First-principles data

Formula  Symmetry  Case  Method  Remark  Result  experiment
1T-germanium(II) iodide  -  2D slab, 4 ML  LDA  -  calculated band gap 1.87 eV  bulk GeI2 (P-3m1): band gap 2.59 eV (optical measurement)
ilmenite-type magnesium metagermanate(0001)  R-3, no. 148  9.3 Å thick film  PBEsol  doubtful: it includes the strain energy of another functional's geometry  specific surface energy 0.98 J m⁻²  -
Zn2SrN2(11-20)  P-3m1, no. 164  7.1 Å thick film  PBE+D3  -  ionisation energy 3.36 eV  -
calcium metavanadate (CaV2O6)  C2/m, no. 12  (010) facet, 5.5 Å thick film  PBE  -  mean nearest-neighbour distance 1.764 Å; slab thickness between the outermost nuclei 5.327 Å; smallest interatomic separation 1.645 Å  -
Y2Sc3AlN6  C2/m  (010) surface, 14.6 Å film  r2SCAN  -  specific surface energy 2.42 J m⁻²  -
Na3Cl2Br(110)  I4/mmm, no. 139  8.6 Å thick film  LDA  -  ionisation energy 6.82 eV  -
InCd(110)  P4/nmm, no. 129  6.7 Å thick film  LDA (VWN)  doubtful: the k-mesh, or the interpolation on it, may be too coarse  mean density of states in a window of roughly ±0.2 eV centred on E_F 0.401 states/eV per atom  -
Si4H  -  2D slab  PBEsol  -  calculated band gap 0.86 eV  -
hexagonal close-packed rhenium(11-20)  -  9.6 Å thick film  PBEsol  -  specific surface energy 3.46 J m⁻²  -
InCa2N  Cmcm, no. 63  -  rev-vdW-DF2  doubtful: it includes the strain energy of another functional's geometry  ΔE_f -0.82 eV per atom  -
SnGeO4  Cmmm  neutral Sn vacancy, 24-atom cell  PBEsol  doubtful  calculated widest DOS gap near the Fermi level E_F 0.880 eV  -
SnTiSe4  P-3m1, no. 164  substitutional Zr impurity at the Ti site, 1 of 4 replaced  optB88-vdW  -  mean density of states in a window of roughly ±0.4 eV centred on E_F 0.234 states/eV per atom  -